Compound & Space group & Case & Functional & Calculated smallest valence-to-conduction band gap at the same k-point [eV] & lab value \\
\hline
WMoS3Se & - & sheet & PBE & 1.683 & - \\
LaAgO2 & P6_3/mmc, no. 194 & - & r²SCAN & 3.173 & - \\
WMo3S4Se4 & P3m1, no. 156 & - & PBE & 1.330 & - \\
Pb3ZrSn2O9 & Pmm2, no. 25 & (001)-plane biaxial strain: +1%, cell clamped out of plane & HSE06@PBE & 3.183 & - \\
Pb2P2O7 & P2_1/c, no. 14 & (001)-plane biaxial strain: +4.5%, cell clamped out of plane & HSE06@PBE & 5.314 & - \\
chalcopyrite MgSiN2 & - & uniaxial ε_[001] = +1.6%, ε_⊥ = 0 & PBEsol & 3.586 & MgSiN2 (Pna21): smallest direct gap = 6.35 eV (film, optical transmittance) \\
lithium niobite (LiNbO2) & - & - & PBEsol & 1.664 & - \\
ScYAl2O6 & P-3m1, no. 164 & ε_biax = -1% in the (0001) plane & PBEsol0 & 6.518 & - \\
Li2SrSnS4 & I-42m, no. 121 & pressure: 1 GPa & GW (G0W0 from PBEsol) & 3.918 & Li2SrSnS4 (I-42m) at ambient pressure: optical gap = 3.1 eV (at an unstated temperature, from the absorption edge) \\
In2GaP3 & P3m1, no. 156 & - & HSE06 & 1.065 & - \\
AlTaO4 & Pbcn & -1% biaxial strain in the (100) plane & PBE & 3.457 & - \\
B20 OsSi & - & - & PBEsol & 0.536 & band gap = 0.34 eV (direct) \\
MoS2 & - & free-standing 2D crystal, uniaxially strained by +3% along a shortest lattice vector & PBEsol & 1.651 & - \\
wurtzite SiC & - & ε_biax = -0.75% in the (0001) plane & GFN1-xTB (tight binding) & 4.180 & unstrained SiC (cubic, F-43m): smallest direct gap = 6.0 eV (300 K) \\
rutile MgF2 & P4_2/mnm, no. 136 & - & GW (G0W0 from PBE) & 11.13 & band gap = 12.4 eV (reflectance) \\
ScInN2 & C2/m, no. 12 & [001]–[010] shear strain: +2.25% & HSEsol & 2.527 & - \\